Computed values

CaAlGeH (R-3m) / r2SCAN+rVV10 / theoretical electronic band gap 0.26 eV
ZnIr2Se4 (Fd-3m) / r2SCAN meta-GGA / mass per unit volume 8.79 g/cm3 / decomposition energy (negative if stable) 25 meV per atom / cohesive energy per atom 4.18 eV/atom
GaO(OH) (P2_1/c) / r2SCAN meta-GGA / mass per unit volume 5.52 g/cm3 / decomposition energy (negative if stable) 30 meV per atom / cohesive energy per atom 4.41 eV/atom; vs measured: GaO(OH) (orthorhombic, Pnma): density 5.2 g/cm³
Cs2PdCl4 (P4/mmm) / HSE06 hybrid DFT / theoretical direct gap E_g^dir 3.36 eV
Ti2Hg2C (P-3m1) / r2SCAN meta-GGA / E_f -0.56 eV/atom
protoenstatite (MgSiO3), helium interstitial (He_i) / r2SCAN meta-GGA / He binding energy (one added atom) -0.91 eV / V(host + one He atom) − V(host) 4.4 Å³ / total magnetic moment of the cell with one extra He atom relative to the pristine cell 0.00 Bohr magnetons
AlSbO3 (R-3) / HSE06+D3 / E_f -2.26 eV/atom
diamond (C), doped with 10^20.27 cm⁻³ B, grown at 1600 °C / HSE06 (33% exact exchange in cubic BN) defect energies in mass action (remark: an upper limit) / log10 of the compensating charge concentration in cm⁻³ 12
ThSnCl6 (P-6) / r2SCAN+rVV10 / mass per unit volume 4.54 g/cm3 / decomposition energy (negative if stable) 8 meV per atom / cohesive energy per atom 4.28 eV/atom
SiC: 4H-SiC with 2 C added, structure 8e007b / our DFT code (PBEsol) / E − E_start -0.20 eV
LaBSe3 (Pna21) / r2SCAN+rVV10 / E_f -1.27 eV/atom
Ti2CF2 (R-3m) / rev-vdW-DF2 / mass per unit volume 4.23 g/cm3 / decomposition energy (negative if stable) -50 meV per atom / total DOS at the Fermi energy 0.42 per eV per atom
GaRh3Te6 (P-31m) / r2SCAN meta-GGA / atomic volume 23.8 Å^3/atom
Rb2K2In2O3 (P-1) / optB86b-vdW / theoretical electronic band gap 0.79 eV
TlLaThN2 (I4mm) / r2SCAN meta-GGA / magnetic moment per atom 0.00 Bohr magnetons per atom
LaNiSbO6 (P312) / r2SCAN+rVV10 / theoretical electronic band gap 1.71 eV
CAN-SiO2 (345 K, 1 bar), 20% Xe, balance Kr, regeneration at 0.02 bar / VASP (PBE-D3) / cyclic working capacity 0.505 mmol/g
LiIrSe2 (P6_3/mmc) / HSE06 hybrid DFT / theoretical electronic band gap 1.39 eV
RbNa3Li2Sb2 (R-3m) / r2SCAN+rVV10 / magnetic moment per atom 0.00 Bohr magnetons per atom
In2O3: In2O3 with 1 Al, 1 N and 2 H added, and 1 In removed, in charge state −1, structure 67b3df / r2SCAN meta-GGA / E − E_start -1.28 eV
AuThTe(001) surface (P4/nmm) / r2SCAN+rVV10 / vacuum work function 4.29 eV
Y2CuO2I3 (Pm) / r2SCAN+rVV10 / atomic volume 25.0 Å^3/atom
Li2BaSnS4 (I-42m) / r2SCAN+rVV10 / magnetic moment per atom 0.00 Bohr magnetons per atom
monoclinic Cu2SiS3 / HSE06 hybrid DFT / theoretical direct gap E_g^dir 2.51 eV; vs measured: band gap 2.56 eV (powder)
Ba2ZrS4 (I4/mmm) / r2SCAN meta-GGA / E_f -2.23 eV/atom
GaAs with 40% GaP, doped with 10^17.9 cm⁻³ Be, grown at 1000 °C with anion share 0.3 / VASP (PBEsol with hybrid band edges) (remark: in holes, at the solubility limit) / log10 of the doping limit in cm⁻³ 19.79
HfTi2(11-22) surface (P6/mmm) / r2SCAN meta-GGA / vacuum work function 3.81 eV
0.6 µm Al3InP4 film with a doping density of 1 × 10^15 cm^-3 / VASP (mBJ) / reverse breakdown voltage 46.5 V / electron ionization threshold E_th 3.56 eV
L10 MnNi (P4/mmm) / DFT (PBE) / highest magnetic moment on any atom 3.08 Bohr magnetons / μ_0M 0.00 T / spin polarization ratio at the Fermi energy (absolute value) 0.0 % / E(lowest non-FM order) − E(FM) -281 meV per magnetic atom
ordered CuI0.5Br0.5 (P4/nmm) / HSE06+D3 / theoretical electronic band gap 2.52 eV
NdPS (Pnma) / HSE06 hybrid DFT (remark: 4f levels left out) / theoretical direct gap E_g^dir 1.21 eV
CsFe(CN)3 (Fm-3m) / r2SCAN+rVV10 / E_f -0.20 eV/atom